Calculated properties

Within r²SCAN, ZrTi2CdIn2 (space group I4/mmm) (on the lattice of ZrTi2ZnIn2) (remark: without LO-TO splitting) is found to have a highest optical phonon frequency at Γ of 266 1/cm.
Within SevenNet-0 (machine-learned potential), CdCuOS (space group P4/nmm) (-0.75% biaxial strain in the (100) plane) is found to have a lowest optical-branch frequency at the BZ center (negative for an imaginary mode) of 35.42 1/cm.
Within PBEsol, InGaTe (space group P3m1) (+1% uniaxial strain along [0001]) is found to have an average DOS within approximately ±0.2 eV of the Fermi level of 0.333 states/eV per atom, a mean Fermi speed of 8.941 10⁵ m/s, a strain energy of 0.134 meV atom⁻¹ and a uniaxial normal stress (compression negative) of 0.247 GPa.
CsHTe (space group P21/m) was studied in HSE06, where its calculated VBM–CBM gap equals 3.39 eV.
MgCd3STe3 (space group R3m) was studied in r²SCAN, where its direction-averaged hole mass mh (harmonic mean) equals 0.273 mₑ.
Yb3LuCo8 (space group P-4m2) was studied in HSE06, where its average DOS within approximately ±0.4 eV of the Fermi level equals 0.329 states/eV per atom, its spin polarization near EF equals -41.31 % and its largest atomic spin magnetic moment equals 1.850 μ_B.
SrAu2ZnGa (space group I-4m2) was studied in PET-OMat-S (machine-learned potential), where its G_VRH equals 11.88 GPa, its Young's modulus E in the Hill approximation equals 33.49 GPa, its elastic tensor component C11 equals 72.05 GPa, its elastic tensor component C12 equals 51.62 GPa, its elastic tensor component C13 equals 58.02 GPa and its elastic tensor component C33 equals 76.40 GPa.
La2IrNi (space group R3m) was studied in HSEsol (remark: doubtful), where its mean Fermi speed equals 3.156 10⁵ m/s.
Tl2PtBr4Cl2 (space group I4/mmm) was studied in WC, where its highest zone-center phonon frequency of the computed cell equals 335.1 1/cm.
Within LDA, HgAs2 (space group Fmmm) (remark: doubtful: it includes the strain energy of another functional's geometry) is found to have a formation energy from the elements of 0.35 eV per atom.
wurtz-stannite Cu2ZnSiS4 (at 5 GPa) was studied in PBEsol, where its lowest optical-branch frequency at the BZ center (negative for an imaginary mode) equals 57.68 1/cm, its average high-frequency dielectric constant equals 7.729 and its static refractive index n(0) averaged over directions equals 2.780.
Experimentally, ZnCN2 (I-42d) at ambient pressure has a volume of 13.16 Å³/atom (293 K, diffraction). ZnCN2 (space group I-42d) (at 6 GPa) was studied in PBEsol, where its volume equals 11.7 Å^3/atom.
ordered Ga0.75Al0.25As0.25Sb0.75 (space group Pmm2) (-2.4% biaxial strain in the (100) plane) was studied in HSE06, where its volume equals 26.4 Å^3/atom.
Within HSE06, IrAgZn4Si2 (space group P-6m2) (remark: doubtful: it includes the strain energy of another functional's geometry) is found to have a formation energy from the elements of -0.07 eV per atom.
Cs2SnF6 (space group P-3m1) was studied in PBEsol, where its volume equals 19.2 Å^3/atom.
Experimentally, ZnP2 (α, P41212) has a Debye temperature of 465 K. ZnP2 (space group Pna21) was studied in HSEsol+SOC, where its Debye temperature derived from elastic moduli equals 445.8 K.
Within PET-OMat-S (machine-learned potential), HfSe (space group P-6m2) (on the lattice of TiSe) is found to have a lowest optical-branch frequency at the BZ center (negative for an imaginary mode) of 258.5 1/cm.
TaMo4 (space group I4/m) was studied in HSEsol, where its volume equals 15.6 Å^3/atom.
Ta5Fe (space group P4/mmm) was studied in HSE06, where its average DOS within approximately ±0.2 eV of the Fermi level equals 0.767 states/eV per atom, its spin polarization near EF equals 12.04 % and its largest atomic spin magnetic moment equals 2.534 μ_B.
Within HSE06+D3, GaBr2I (space group C2/m) (at 2 GPa) (remark: without LO-TO splitting) is found to have a highest optical phonon frequency at Γ of 319 1/cm.
Within HSE06, Nb5Ga (space group P2/m) (-0.75% uniaxial strain along [100]) is found to have an average DOS within approximately ±0.2 eV of the Fermi level of 0.730 states/eV per atom.
CoCuPd8 (space group Cmmm) (at 3 GPa) was studied in EAM (force field), where its lowest optical-branch frequency at the BZ center (negative for an imaginary mode) equals 87.33 1/cm.
Within vdW-DF3-opt1, Sr4Bi2O (space group I4/mmm) is found to have a volume of 30.6 Å^3/atom.
As measured, unstrained AlAs (zinc blende, F-43m) has a highest zone-centre phonon of 363 cm⁻¹ (Raman). Within PBEsol+D4, zinc-blende AlAs (space group F-43m) (-2% biaxial strain in the (111) plane) (remark: without LO-TO splitting) is found to have a highest optical phonon frequency at Γ of 373 1/cm.